DFT results

Li₂SnTeO₆ (No. 146) | revTPSS | volume: 10 Å³ per atom [experiment: Li2SnTeO6 (Pnn2): volume 10.89 Å³/atom (diffraction)]
Cs₂Au₂I₃Cl₃ (No. 42) | PET-OMAD-S+D3(BJ) (machine-learned potential) | volume: 32 Å³ per atom
Gd2Au2Cu4As5 (I4/mmm) | PBE+U | net magnetic moment: 1.1 μB per atom
wurtzite HgS (P63mc) | DFT-PBEsol (remark: without LO-TO splitting) | highest zone-center phonon frequency: 284 cm⁻¹ [experiment: HgS (P3121): highest zone-centre phonon 342 cm⁻¹ (Raman and infrared spectroscopy)]
TaPtS4 (P2/m) | r²SCAN+D3(BJ) | density of states within about 0.2 eV of the Fermi level: 0.543 states/eV per atom
β-antimony telluride | PBE+D3(BJ) | formation energy: -0.1 eV per atom [experiment: Sb2Te3 (rhombohedral, R-3m): formation enthalpy -56.5 kJ/mol (298 K)]
ordered AlP₀.₅As₀.₅ (No. 160) | RPBE | lowest optical phonon at the zone centre (negative if imaginary): 92.62 cm⁻¹
CaCdGeP₂ (No. 186), under uniaxial strain of +2% in the [112̄0] direction, other dimensions fixed | DFT-PBEsol | energy relative to the unstrained cell: 2.392 meV/atom | uniaxial stress, positive in tension: 1.771 GPa
NbV2MoS6 (R3), +1.5% biaxial strain in the (0001) plane | BLYP (remark: doubtful: it relaxed to a cell whose proportions differ from the given one's by over 8%) | volume: 19 Å³ per atom
Li₄AlGa₃O₈ (No. 1) | DFT-r2SCAN | longest distance from Al to its first shell of neighbours: 1.773 Å
KLi₂AuO₂ (No. 107), +1% [110] uniaxial strain | DFT-PBE | mean transverse strain: -0.125 %
defect chalcopyrite cadmium gallium selenide | PET-OMAD-S (machine-learned potential) | formation energy: -0.6 eV per atom
Ru₂Co (No. 194) | DFT-PBEsol | volume: 12 Å³ per atom
TaN (P63/mmc) | DFT-PBE | volume: 11 Å³ per atom [experiment: volume 9.89 Å³/atom (diffraction)]
WVO₄ (No. 71) | DFT-PBEsol | net magnetic moment: 0.0 μB per atom
anti-Ruddlesden-Popper Ca4Sb2O (I4/mmm), -3% biaxial strain in the (001) plane | DFT-PBEsol (remark: without LO-TO splitting) | highest zone-center phonon frequency: 417 cm⁻¹
ordered Sn₀.₂₅Ge₀.₇₅S (No. 6) | rev-vdW-DF2 | hole mass (harmonic mean over directions): 0.447 m_e
ordered Ga₀.₆₂₅Al₀.₃₇₅Se (No. 156), biaxially strained by +1% in the (0001) plane | r²SCAN+rVV10 | mean electron effective mass: 0.54 electron masses
AgCuPdSn (No. 6), biaxially strained by +2.4% in the (100) plane | DFT-r2SCAN | longest distance from Cu to its first shell of neighbours: 3.128 Å | strain normal to the (100) plane: -3.073 %
paraelectric lithium tantalate, at a pressure of 4 GPa | HSE06@PBE | computed band gap: 5.2 eV [experiment: LiTaO3 (R3c) at ambient pressure: band gap 4.7 eV]
Zn2SnGeN4 (Pc), -2% uniaxial strain along [100] | DFT-PBEsol | energy relative to the unstrained cell: 4.268 meV/atom | uniaxial stress, positive in tension: -5.350 GPa
Ti₂Nb₂Co₅Ni (No. 123), +0.75% [110] uniaxial strain | DFT-PBE | lattice constant a: 3.058 Å | lattice constant c: 14.19 Å | density: 7.943 g/cm³ | mean distance to the nearest neighbour: 2.552 Å | shortest distance from Nb to its first shell of neighbours: 2.537 Å | longest distance from Nb to its first shell of neighbours: 2.694 Å
Sc₅Al₂N₇ (No. 12) | DFT-PBEsol (remark: doubtful: the gap is so narrow that the bands may be inverted) | hole mass (harmonic mean over directions): 0.388 m_e
Cs₂AgPBr₆ (No. 123), at the lattice parameters of Cs₂AuPBr₆ | DFT-PBEsol | density of states within about 0.2 eV of the Fermi level: 0.139 states/eV per atom
WMo₂S₆ (No. 8), -1.5% [010] uniaxial strain | PBE+D3(BJ) | energy relative to the unstrained cell: 2.940 meV/atom | uniaxial stress, positive in tension: -3.561 GPa
La₂NiTiS₆ (No. 225) | MACE-MPA-0 (machine-learned potential) (remark: without LO-TO splitting) | highest zone-center phonon frequency: 391 cm⁻¹
Si₄CGe₃ (No. 38), +3% [100] uniaxial strain | GFN1-xTB (tight binding) | volume: 20 Å³ per atom
RbVMnO₆ (No. 74), biaxially strained by +0.75% in the (100) plane | DFT (LDA) | density of states within about 0.4 eV of the Fermi level: 0.429 states/eV per atom | spin polarisation near the Fermi level: 73.61 % | largest spin moment on one atom: 0.809 μB | energy relative to the unstrained cell: 1.248 meV/atom | mean in-plane stress, positive in tension: 2.131 GPa
Li₂FeOF₃ (No. 76) | PBE+U | formation energy: -2.7 eV per atom
BaPbTi₂S₆ (No. 123) | DFT-PBEsol | volume: 21 Å³ per atom
KLaHf₂O₆ (No. 225) | MACE-MPA-0 (machine-learned potential) | volume: 14 Å³ per atom
Cd2Zn2S3Te (P3m1) | DFT-PBE | volume: 25 Å³ per atom